Computed values

WC run on zinc-blende ZnSe, uniaxial [001] strain of +2%, laterally clamped finished: electron effective mass = 0.08 m_e [experimental value: unstrained ZnSe (zincblende, F-43m): electron mass 0.14 m_e]
GLLB-SC run on zincite (ZnO), ε_biax = +3.6% in the (0001) plane, all other strains zero finished: electron effective mass = 0.22 m_e [experimental value: unstrained ZnO (P63mc): electron mass 0.24 m_e (298 K)]
DFT (PBE) run on ordered AlAs0.5Sb0.5 (P-4m2), ε_biax = +1.5% in the (001) plane, all other strains zero finished: electron effective mass = 0.12 m_e
DFT (PBE) run on AlYO3 (P3m1) finished: electron effective mass = 0.40 m_e
DFT (PBE) run on ordered Sc0.5Ga0.5N (P3m1), -2% isotropic strain within the (0001) plane finished: electron effective mass = 0.23 m_e
DFT (PBE) run on InAl2Sb3 (I-4m2) finished: electron effective mass = 0.04 m_e
DFT (PBEsol) run on ordered HfNiSn0.25Ge0.75 (P-43m) finished: electron effective mass = 0.57 m_e
DFT (PBEsol) run on ordered PbS0.5Te0.5 (R-3m) finished: electron effective mass = 0.12 m_e
DFT (PBEsol) run on CsAu (Pm-3m), -1.2% isotropic strain within the (110) plane (remark: doubtful) finished: electron effective mass = 0.21 m_e
DFT (PBEsol) run on GaB3P4 (P-43m) (remark: doubtful: the gap is so narrow that the bands may be inverted) finished: electron effective mass = 0.22 m_e
DFT (PBE) run on 3C-SiC, +1% isotropic strain within the (001) plane (remark: doubtful: the result may have an error that comes from the set-up or the analysis) finished: electron effective mass = 0.30 m_e [experimental value: unstrained SiC (zincblende, F-43m): electron mass 0.31 m_e]
DFT (PBEsol) run on elpasolite Cs2AgSbCl6, ε_biax = +3.6% in the (111) plane, all other strains zero finished: electron effective mass = 0.35 m_e
DFT (PBEsol) run on ordered Sc0.75Al0.25N (Imm2) finished: electron effective mass = 0.44 m_e
PBE+D4 run on zinc-blende AlAs (F-43m), -1.6% biaxial strain in the (110) plane (remark: doubtful: the result may have an error that comes from the set-up or the analysis) finished: electron effective mass = 0.33 m_e [experimental value: unstrained AlAs (F-43m): electron mass 0.35 m_e (density-of-states, approximate)]
DFT (PBEsol) run on ScAgSe2 (P-3m1) finished: electron effective mass = 0.40 m_e
r2SCAN meta-GGA run on ZrCoAs (F-43m) finished: electron effective mass = 2.25 m_e
SCAN run on NaCl-type NaBr finished: electron effective mass = 0.33 m_e
DFT (PBE) run on hexagonal Li3P (P63/mmc), -1% biaxial strain in the (11-20) plane finished: electron effective mass = 0.29 m_e
mBJ run on cubic CdTe, +0.5% isotropic strain within the (001) plane finished: electron effective mass = 0.14 m_e [experimental value: unstrained CdTe (F-43m): electron mass 0.095 m_e]
WC run on Al3AsSb2 (P3m1) finished: electron effective mass = 0.09 m_e
GLLB-SC run on CdBeSSe (P3m1) finished: electron effective mass = 0.23 m_e
TPSS run on CaF2 (Fm-3m), ε_biax = -1.5% in the (001) plane, all other strains zero finished: electron effective mass = 0.56 m_e
DFT (PBE) run on cubic ZnTe finished: electron effective mass = 0.08 m_e [experimental value: electron mass 0.13 m_e]
r2SCAN meta-GGA run on spinel Mg2GeO4, +2.25% isotropic strain within the (001) plane finished: electron effective mass = 0.34 m_e